Simulation summary

We ran DD-PBE0 on Hf$_{2}$N$_{2}$Se [P6$_{3}$/mmc] ((0001) in-plane biaxial strain of -0.8%) and found that its calculated direct gap E$_{g}$,dir is 2.584 eV.
We ran DFT (r2SCAN) on Ti$_{6}$PtAl$_{2}$ intermetallic [P$\bar{6}$2m] and found that its ΔE$_{f}$ is -0.47 eV atom⁻¹.
When calcium dioxide [Pa$\bar{3}$] is calculated with HSE12s, the calculated direct gap E$_{g}$,dir is 6.301 eV.
When La$_{2}$OS$_{2}$ [P4/nmm] is calculated with vdW-DF-C09 (remark: without LO-TO splitting), the highest-frequency Γ mode without LO–TO splitting is 477 cm⁻¹.
When Nb [Im-3m] is calculated with hybrid DFT (HSE06), the volume per atom is 17.7 Å3/atom. As measured, it has a volume of 18.07 Å³/atom (diffraction).
When Cd$_{2}$Zn$_{2}$SSe$_{2}$Te [Amm2] is calculated with DFT (PBEsol), the direction-averaged hole mass m$_{h}$ (harmonic mean) is 0.153 m0.
We ran hybrid DFT (HSE06) on barium lanthanum tin oxide (BaLa$_{2}$SnO$_{6}$) [R$\bar{3}$] and found that its calculated direct gap E$_{g}$,dir is 5.672 eV and its direction-averaged hole mass m$_{h}$ (harmonic mean) is 1.049 m0.
We ran hybrid DFT (HSE06) on W$_{2}$HfSe$_{4}$Te$_{2}$ [P3m1] and found that its average DOS within approximately ±0.2 eV of the Fermi level is 0.315 states/eV per atom.